DFT results

We ran AM05 on BaIn2PbO6 (R-3) (remark: doubtful: it includes the strain energy of another functional's geometry) and found that its ΔEf is -1.57 eV atom⁻¹. We ran GGA-PBEsol on Sr2AgGa3 (P-6m2) and found that its resistivity ρ at 300 K is 45.8 micro-ohm cm. We ran GGA-PBEsol on GeSi5 (Imm2) (6 GPa) and found that its softest optical mode frequency at q = 0 (negative if unstable) is 102.2 cm-1, its average lattice thermal conductivity at 300 K is 51.12 W m⁻¹ K⁻¹ and its isotropic average of the lattice thermal conductivity tensor at 300 K in the absence of isotopic disorder is 55.31 W m⁻¹ K⁻¹. We ran r²SCAN on AlB3N4 (P-4m2) and found that its softest optical mode frequency at q = 0 (negative if unstable) is 295.9 cm-1, its average lattice thermal conductivity at 300 K is 225.9 W m⁻¹ K⁻¹, its phonon thermal conductivity κph in the plane normal to c at 300 K is 264.5 W m⁻¹ K⁻¹, its c-axis lattice thermal conductivity at 300 K is 148.7 W m⁻¹ K⁻¹ and its isotropic average of the lattice thermal conductivity tensor at 300 K in the absence of isotopic disorder is 253.6 W m⁻¹ K⁻¹. When Nb3SnS7Se (P3m1) is calculated with r²SCAN+D3(BJ), the mass per unit volume is 4.705 g/cc, the mean distance to the closest neighbouring atom is 2.512 Å, the unit-cell edge length a is 3.410 Å, the c is 24.57 Å and the mean bond length between the Nb site and its 6 nearest neighbours is 2.508 Å. We ran GGA-PBEsol on FePtF6 (R-3) (at the lattice parameters of CuPtF6) and found that its softest optical mode frequency at q = 0 (negative if unstable) is 133.9 cm-1. We ran HSE on ordered Mg0.2Cd0.8Te (I-4m2) (under biaxial strain of -3% in the (001) plane) and found that its unit-cell edge length a is 4.491 Å, its c is 33.92 Å, its mass per unit volume is 5.398 g/cc, its mean distance to the closest neighbouring atom is 2.809 Å, its minimum first-shell coordination distance d_min of Te is 2.783 Å and its longest Te bond length in the first coordination shell is 2.825 Å. When Cd6Te5Se (Cm) is calculated with bond-order (force field) (remark: without LO-TO splitting), the highest-frequency Γ mode without LO–TO splitting is 204 cm-1. When 2H-Si0.5Ge0.5 (1 GPa) is calculated with r²SCAN, the softest optical mode frequency at q = 0 (negative if unstable) is 76.18 cm-1. When Pd2Cu2InSn (I4mm) (under biaxial strain of +0.8% in the (110) plane) is calculated with GGA-PBEsol (remark: without LO-TO splitting), the highest-frequency Γ mode without LO–TO splitting is 209 cm-1. When HfLu2Au (P4/mmm) is calculated with PET-OMat-S (machine-learned potential) (remark: without LO-TO splitting), the highest-frequency Γ mode without LO–TO splitting is 105 cm-1. When Ba2Sb (Fm-3m) is calculated with GGA-PBEsol, the DOS within ~0.2 eV of EF is 0.908 states/eV per atom, the average Fermi velocity is 3.153 10⁵ m/s, the Voigt–Reuss–Hill shear modulus is 8.85 GPa, the Hill Young's modulus EH is 23.92 GPa, the second-order elastic constant C11 is 45.24 GPa and the second-order elastic constant C12 is 17.58 GPa. We ran HISS+SOC on WAl3 (Pm-3m) and found that its volume per atom is 14.9 Å^3/atom. We ran GGA-PBEsol on Ca2BiSb2 (Immm) (under biaxial strain of -2.4% in the (100) plane) and found that its softest optical mode frequency at q = 0 (negative if unstable) is 45.02 cm-1. We ran HSEsol on Ti2NiAu (P4mm) and found that its DOS within ~0.2 eV of EF is 0.468 states/eV per atom, its average Fermi velocity is 4.331 10⁵ m/s, its Voigt–Reuss–Hill shear modulus is 71.71 GPa, its Hill Young's modulus EH is 189.1 GPa, its second-order elastic constant C11 is 237.0 GPa and its second-order elastic constant C12 is 133.8 GPa. When LiH2N (P-421m) is calculated with HSE06+D3(BJ), the volume per atom is 6.9 Å^3/atom. Measurements on LiH2N (I-4) find a volume of 8.15 Å³/atom (diffraction).